Computed values

crystal	space group	case	method	remark	result	expt.
FeCl3	-	sheet	HSE03	-	electron affinity (EA) 5.78 eV	-
ordered MoSe0.5S1.5	-	sheet	r2SCAN	-	IP 5.91 eV	-
Ag6 Cl1 I1 O2	P4/mmm	-	MACE-MPA-0 (machine-learned potential)	-	polycrystalline shear modulus in the Voigt-Reuss-Hill approximation 9.26 GPa; Hill-averaged Young's modulus 26.47 GPa; c11 77.76 GPa; c12 56.91 GPa; c13 53.54 GPa; c33 81.57 GPa	-
Mn3Co3Pt2	P-4m2	-	PBEsol	-	density of states within about 0.2 eV of the Fermi energy 1.537 states/eV per atom; spin polarisation near the Fermi level -1.45 %; highest spin moment of any atom 3.195 Bohr magnetons	-
NaCsNbSe2	P3m1	-	LDA	doubtful: it includes the strain energy of another functional's geometry	ΔHf -0.64 eV/atom	-
BaAg2ZrTe4	Cmm2	-	HSE06	-	calculated band-gap energy 1.93 eV	-
Ag12 Sb1 Sn3	Pmm2	uniaxial ε_[100] = -4.5%, ε⊥ = 0	r2SCAN	-	average nearest-neighbor distance 2.868 Å; minimum first-shell distance around Ag 2.853 Å; longest Ag–neighbour distance in the first coordination sphere 3.119 Å	-
pyrophanite (MnTiO3)	R-3	-	mBJ	-	net magnetic moment μ 0.00 μ_B/atom	-
SiGe	Cm	+2.4% biaxial strain in the (001) plane	PBE0@PBE	-	calculated band-gap energy 1.29 eV	Si0.5Ge0.5 (alloy, amorphous): optical gap = 1.45 eV (film, hydrogenated a-Si,Ge:H, about 50 at.% Ge, glow discharge, Tauc plot)
La2 Li1 O6 Ru1	P21/c	-	PW91	-	highest spin moment of any atom 1.709 Bohr magnetons	ordered moment = 2.2 μB (for Ru, give or take 0.2, by neutron diffraction)
ordered In0.5Ga0.5Te	P-6m2	-	HSE06	-	calculated lowest direct bandgap 1.036 eV	-
TiNbCo6	P4/mmm	+2% uniaxial strain along [001]	PBEsol	-	cell volume per atom 11.3 Å^3/atom	-